{"formula": "RbInMn2F10", "sg": "Pmma", "xc": "PBE+U", "maximum local spin moment [μB]": 3.960}
{"formula": "WMo2", "sg": "P-3m1", "xc": "PET-OMat-S (machine-learned potential)", "remark": "without LO-TO splitting", "top zone-centre optical mode [cm^-1]": 233}
{"formula": "AlGa3N2As2", "sg": "#8", "xc": "PET-MAD-S 1.6 (machine-learned potential)", "cell volume per atom [A^3/atom]": 16}
{"formula": "W2SSe3", "sg": "#164", "case": "P-3m1 ordering, 5% unlike pairs", "xc": "rev-vdW-DF2", "computed Eg [eV]": 0.6}
{"formula": "orthorhombic WP2", "case": "(100)-plane biaxial strain: -0.5%", "experiment": "unstrained WP2 (Cmc21): volume = 14.64 Å³/atom (diffraction)", "xc": "DFT (PBE)", "cell volume per atom [A^3/atom]": 15}
{"formula": "B2NAs", "sg": "R3m", "case": "on the lattice of B2NP", "xc": "DFT (PBEsol)", "mean nearest-neighbor separation [angstrom]": 1.661, "average of the 4 shortest interatomic distances from the As site [angstrom]": 1.910}
{"formula": "PtTi6ZrSi8", "sg": "#6", "case": "uniaxially strained by +1.5% along [001]", "xc": "r2SCAN meta-GGA", "distance from Si to its farthest first-shell neighbor [angstrom]": 3.290, "average transverse strain [%]": -0.429}
{"formula": "Zr3GeO8", "sg": "#121", "case": "uniaxially strained by -0.5% along [100]", "experiment": "unstrained Zr3GeO8 (I-42m): volume = 10.91 Å³/atom (diffraction)", "xc": "rigid-ion Morse (force field)", "cell volume per atom [A^3/atom]": 11}
{"formula": "KGaSe2", "sg": "I-42d", "xc": "DFT (PBEsol)", "cell volume per atom [A^3/atom]": 28}
{"formula": "omega-phase Ti", "case": "(11-20)-plane biaxial strain: +0.8%", "xc": "DFT (PBE)", "lowest optical-branch frequency at the BZ center (negative for an imaginary mode) [cm^-1]": 131.9}
{"formula": "Hg2Na2CSe", "sg": "#187", "xc": "r2SCAN meta-GGA", "remark": "doubtful: it includes the strain energy of another functional's geometry", "formation energy per atom [eV/atom]": 0.5}
{"formula": "VNa3O4", "sg": "#121", "xc": "r2SCAN meta-GGA", "remark": "doubtful", "mh* (harmonic average over directions) [m0]": 6.966}
{"formula": "TiHfSr2O6", "sg": "#87", "xc": "DFT (PBEsol)", "remark": "doubtful", "CBM effective mass [m0]": 0.76}
{"formula": "Co12MoNb3", "sg": "#123", "case": "(001)-plane biaxial strain: -1%", "xc": "DFT (PBE)", "cell volume per atom [A^3/atom]": 12}
{"formula": "rhombohedral GeTe", "experiment": "GeTe (Fm-3m): volume = 26.81 Å³/atom (diffraction)", "xc": "r2SCAN meta-GGA", "cell volume per atom [A^3/atom]": 28}
{"formula": "Zr3HfO8", "sg": "#25", "case": "(010)-plane biaxial strain: +1%", "xc": "PET-OMat-S (machine-learned potential)", "remark": "without LO-TO splitting", "top zone-centre optical mode [cm^-1]": 688}
{"formula": "PdLi", "sg": "#187", "experiment": "volume = 13.76 Å³/atom (diffraction)", "xc": "revPBE", "cell volume per atom [A^3/atom]": 14}
{"formula": "NbTaN2", "sg": "#156", "case": "uniaxially strained by -1% along [11-20]", "xc": "AM05", "density of electronic states g(E) within roughly 0.4 eV on either side of the Fermi level [states/eV per atom]": 0.188}
{"formula": "Al2O3", "sg": "R3m", "experiment": "Al2O3 (sapphire, R-3c): band gap = 8.86 eV (perpendicular orientation)", "xc": "HSE06@PBE", "computed Eg [eV]": 6.0}
{"formula": "ReNbS4", "sg": "#187", "case": "under 2 GPa", "xc": "rev-vdW-DF2", "unit-cell edge length a [angstrom]": 3.253, "cell length c [angstrom]": 11.56, "D_calc [g cm⁻³]": 6.386, "mean nearest-neighbor separation [angstrom]": 2.429, "average of the 6 shortest interatomic distances from the Nb site [angstrom]": 2.458}
{"formula": "GaCu2InO4", "sg": "#164", "xc": "DFT (PBEsol)", "cell volume per atom [A^3/atom]": 12}
{"formula": "AlGaBN3", "sg": "#156", "case": "under 6 GPa", "xc": "LAK", "mh* (harmonic average over directions) [m0]": 0.603}
{"formula": "HgNa2I4", "sg": "#82", "xc": "HSE06@PBE", "computed smallest valence-to-conduction band gap at the same k-point [eV]": 3.223}
{"formula": "NiPdFe6", "sg": "#123", "xc": "DFT (PBEsol)", "unit-cell edge length a [angstrom]": 3.887, "cell length c [angstrom]": 6.217, "D_calc [g cm⁻³]": 8.840, "mean nearest-neighbor separation [angstrom]": 2.465, "minimum first-shell distance around Pd [angstrom]": 2.539, "distance from Pd to its farthest first-shell neighbor [angstrom]": 3.109}